Computed values

CdCsCuSe2 [Cmme, orthorhombic] by PBEsol -> v_t (polycrystal) 1.311 km/s, Debye temperature derived from elastic moduli 142.8 K
B2Co2La [I4/mmm, tetragonal] by SG4 -> calculated band gap E_g 0.00 eV; vs experiment: band gap = 0 eV (metallic, no gap)
BaSi2 [P4_332, cubic], -1.2% equibiaxial strain in (001) by HSE06 -> mean atomic volume 24.8 A^3/atom; vs experiment: unstrained BaSi2 (P-3m1): volume = 25.20 Å³/atom (diffraction)
Ta2W7 [P-3m1, trigonal] by r2SCAN-L -> calculated band gap E_g 0.00 eV
CdS2SeZn2 [I-4m2, tetragonal], at 1 GPa by PBEsol -> mean atomic volume 21.7 A^3/atom
Ca2SnSe2S2 [Pbam] by PBEsol (remark: doubtful: the gap is so narrow that the bands may be inverted) -> direction-averaged hole mass m_h (harmonic mean) 0.477 mₑ
CsVI6 [C2/m] by PBEsol (remark: without LO-TO splitting) -> ω_max(Γ) 175 cm^-1
Sc2O2S [P-3m1] by MACE-MPA-0+D3(BJ) (machine-learned potential) (remark: without LO-TO splitting) -> ω_max(Γ) 455 cm^-1
CuRhTi4 [P4/mmm, tetragonal] by HISS -> calculated band gap E_g 0.00 eV
N2NiSi4Sr2Zn3 [C222, orthorhombic] by HSE06 -> mean atomic volume 16.4 A^3/atom
CoLaMnP2 [I-4m2, tetragonal] by PBEsol -> bulk modulus B_0 131 GPa
SrMgPCl [P3m1] by TPSSh -> calculated direct band gap 3.082 eV
GeSiO4 [Cmmm] by RPA@r2SCAN -> formation energy from the elements -2.39 eV/atom
NaTlFe2S4 [C2] by PBEsol (remark: without LO-TO splitting) -> ω_max(Γ) 414 cm^-1
ordered Cs0.75Rb1.25Te [Pm, monoclinic] by SCAN+rVV10 -> direction-averaged hole mass m_h (harmonic mean) 1.605 mₑ, mixing energy relative to Cs2Te and Rb2Te in the Pnma structure 13.71 meV per atom
Cs2CaGeCl6 [Fm-3m] by WC -> calculated direct band gap 3.662 eV
cubic CdS [F-43m, cubic], -0.5% equibiaxial strain in (110) by Stillinger-Weber (force field) -> strain-induced change in total energy 0.522 meV per atom, mean biaxial stress (tension positive) -0.677 GPa
CuAg [P-3m1] by r2SCAN (remark: doubtful) -> mean carrier speed at the Fermi energy 12.15 10⁵ m/s
Pb2S3SeZn2 [R-3m, rhombohedral] by AM05 -> density of states N(E) averaged over approximately E_F ± 0.2 eV 0.038 states/eV per atom
ordered Sn0.4Si0.2Ge0.4 [Imm2, orthorhombic] by LDA -> density of states N(E) averaged over approximately E_F ± 0.4 eV 0.110 states/eV per atom
Cl4Cs2FZn [P4/mmm, tetragonal] by HSE03 -> calculated band gap E_g 0.00 eV
Ti2CuPdAl2 [C2/m] by HSE06 -> mean atomic volume 15.2 A^3/atom
CuPt [P4/mmm] by mBEEF -> mean atomic volume 13.1 A^3/atom
SeZr2 [P4/nmm, tetragonal] by r2SCAN -> density of states N(E) averaged over approximately E_F ± 0.2 eV 0.600 states/eV per atom, Drude plasma energy ħω_p averaged over directions 2.878 eV, ħω_p,ab 3.338 eV, ω_p ∥ c 1.599 eV, ρ_0λ averaged over transport directions 23.77 10⁻¹⁶ Ω m², basal-plane ρλ 17.88 10⁻¹⁶ Ω m²